compound, symmetry, case, theory, remark, conduction-band effective mass [m0], experiment
tetragonal cadmium lead selenide CdPb4Se5, I4/mmm, "+2% biaxial strain in the (110) plane, other dimensions held", HSE06 hybrid DFT, -, 0.23, -
CuPt-ordered GaP0.5As0.5, -, -, PBEsol+SOC, -, 0.08, -
C5H5NO, P41212, at 2 GPa, HSE06+D3, doubtful, 2.78, -
tetragonal Ba2AgAuTe2F2, P-4m2, -, DFT-LDA, -, 0.21, -
monoclinic aluminum gallium oxide AlGaO3, C2/c, -, SOGGA, -, 0.32, -
rhombohedral Li2HCl, R-3m, +2% biaxial strain in the (0001) plane, DFT (PBEsol), -, 0.47, -
triclinic H3Se2, P1, at 2 GPa, HSE06+D3, -, 0.38, -
CuAu-ordered InGaP2, P-4m2, -1.2% biaxial strain in the (001) plane, mBJ, doubtful, 0.16, "InGaP2 (alloy, F-43m): electron mass = 0.092 m_e (film, optically detected cyclotron resonance)"
tetragonal Y2SeO6, I-42m, -, DFT-LDA, -, 0.68, -
rhombohedral C6H18Cr2N12, R-3, -, r2SCAN+rVV10, -, 3.85, -
beta-Y2NCl3, -, +2.4% uniaxial strain along [010], r2SCAN meta-GGA, -, 1.41, -
LiCuSe, P63/mmc, -, DFT-LDA, -, 0.13, -